Simulation summary

| Formula | Symmetry | Case | experimental value | Theory | Remark | B_0 [GPa] |
|---|---|---|---|---|---|---|
| Sc₂FeIr | No. 123 | - | - | PBEsol | - | 147 |
| Ta₂Nb₅ | No. 139 | - | - | PET-MAD-S 1.6 (machine-learned potential) | - | 113 |
| NiSn2 | Fmmm | - | - | SevenNet-0 (machine-learned potential) | - | 103 |
| ordered ZnSe₀.₅Te₀.₅ | No. 160 | - | - | Stillinger-Weber (force field) | - | 74 |
| Nb₆V₅Ni | No. 71 | - | - | r2SCAN | - | 183 |
| NiV₂MoO₆ | No. 146 | - | - | MACE-MPA-0 (machine-learned potential) | not the ground state; doubtful: it relaxed to a cell whose proportions differ from the given one's by over 8% | 166 |
| Ni3AuC | Pm-3m | - | - | r2SCAN | - | 222 |
| Cd2GeTe4 | I-42m | - | - | PBEsol | - | 25 |
| Co₇Au | No. 225 | - | - | PBEsol | doubtful: the cell is unstable against strain in DFT | 234 |
| LuCuNiGe2 | I-4m2 | - | - | MACE-MPA-0 (machine-learned potential) | - | 121 |
| alpha-Mg₂C₃ | - | - | Mg2C3 (C2/m): bulk modulus 103 GPa (powder, X-ray diffraction in a diamond anvil cell) | PBEsol | - | 94 |
| ScMnPt₂ | No. 123 | - | - | SevenNet-0 (machine-learned potential) | - | 155 |
| Co4ZnIn3 | P4/mmm | - | - | HISS | - | 168 |
| PtRhNiAl3 | P4mm | - | - | PBEsol | - | 195 |
| Mn₃Si | No. 223 | - | - | r2SCAN | doubtful | 300 |
| Al4NP2As | Pm | - | - | r2SCAN | - | 100 |
| MnGe3Te4 | R-3m | - | - | MACE-MPA-0 (machine-learned potential) | - | 49 |
| PtAu₈ | No. 139 | - | - | r2SCAN | - | 165 |
| SrCu₄Sn₂ | No. 140 | - | - | PBEsol | - | 88 |
| Fe₆C₃N₂ | No. 166 | at the lattice parameters of Al₆C₃N₂ | - | r2SCAN | - | 104 |
| Mn₄N | No. 221 | - | - | r2SCAN | doubtful | 116 |
| ordered Ta₀.₄Nb₀.₆ | No. 139 | - | - | HSE06 | - | 190 |
| MgHgSn₂P₄ | No. 82 | - | - | PET-OMAD-S (machine-learned potential) | - | 61 |
| Ba₂PtCuSb₂ | No. 187 | - | - | HSE06 | - | 54 |